Computed values

- YRuO3 (Pnma), +0.8% biaxial strain in the (010) plane: HSE06 (remark: doubtful) computed bandgap energy 1.38 eV; vs experiment: unstrained YRuO3 (Pnma): band gap = 0.07 eV (temperature dependence of resistivity)
- Ca₆ZrSe₈ (Fm3̄m): DD-r2SCANH computed bandgap energy 3.16 eV
- Ir₅CuAl₄ (P4/mmm): HSE06 computed bandgap energy 0.00 eV
- Li₃PS₄ (I4̄2m): evGW0@r2SCAN computed bandgap energy 5.07 eV
- ordered Hf₀.₅Ti₀.₅Se₂ (P2/m): HSE06+D3(BJ) computed bandgap energy 0.20 eV
- Cd₂La₃In (P4/mmm): LDA computed bandgap energy 0.00 eV
- Al₂Ga₂NAs₃ (Cm): r2SCAN-L computed bandgap energy 0.00 eV
- NaCdI3 (C2/m): HSE06+D3(BJ) computed bandgap energy 3.23 eV